Calculated properties

Formula  Space group  System  Functional  Remark  Result  experiment
BaSiF6  Fm-3m  -  N12  -  cell volume per atom 19 Å³/atom  BaSiF6 (R-3m): volume = 13.08 Å³/atom (diffraction)
GaAl2B2P5  Imm2  -  r²SCAN  -  formation energy from the elements -0.4 eV per atom  -
MgSc2Ru  P4/mmm  on the lattice of MgSc2Zr  PBEsol+DMFT  -  largest long-lived d-shell local moment in the paramagnetic state 0.000 μ_B; largest equal-time local magnetic moment of any d shell 1.448 μ_B; mass enhancement m*/m 1.018  -
SrNi2F6  P-31m  -  PBEsol  -  minimum optical phonon frequency ω_min at the Γ point (imaginary modes negative) 102.9 cm-1  -
Zn2SiO4-III  Pnma  -0.5% biaxial strain in the (010) plane  r²SCAN  -  strain energy Es 0.234 meV per atom; average in-plane stress (tensile positive) -0.615 GPa  -
GaAlPAs  R3m  -3% uniaxial strain along [0001]  rSCAN  -  calculated electronic band gap 1.4 eV  -
YSI  Pmmn  -  rev-vdW-DF2  -  formation energy from the elements -2.1 eV per atom  -
CaPtSiGe2  I4mm  +1.2% biaxial strain in the (110) plane  HSE06  -  N(E) within ~0.2 eV of EF 0.261 states/eV per atom; strain energy Es 2.513 meV per atom; average in-plane stress (tensile positive) 1.800 GPa  -
LaMoN3  Pmc2_1  -  PBEsol  doubtful: it relaxed to a cell whose proportions differ from the given one's by over 8%  directionally averaged hole effective mass (harmonic mean) 0.857 m_0  -
YPdRhGe2  I-4m2  -  LDA  -  N(E) within ~0.2 eV of EF 0.633 states/eV per atom  -
Cd2HgZnSe2S2  Pmm2  -  optB88-vdW  -  effective mass of electrons 0.04 m_0  -
Rh2Sn3Pb  Fmm2  -  r²SCAN  without LO-TO splitting  highest phonon wavenumber at q = 0 (without LO–TO splitting) 212 cm-1  -
Ta2CrIr  P4/mmm  -2.4% biaxial strain in the (001) plane  HSE06  -  cell volume per atom 15 Å³/atom  -
LaTaO4  Cmc2_1  -  SevenNet-0 (machine-learned potential)  -  cell volume per atom 14 Å³/atom  volume = 13.63 Å³/atom (diffraction)
PbSnSe2  R3m  -  LDA  -  cell volume per atom 27 Å³/atom  -
LuNbSe4  P2/c  -  PBEsol  -  formation energy from the elements -1.0 eV per atom  -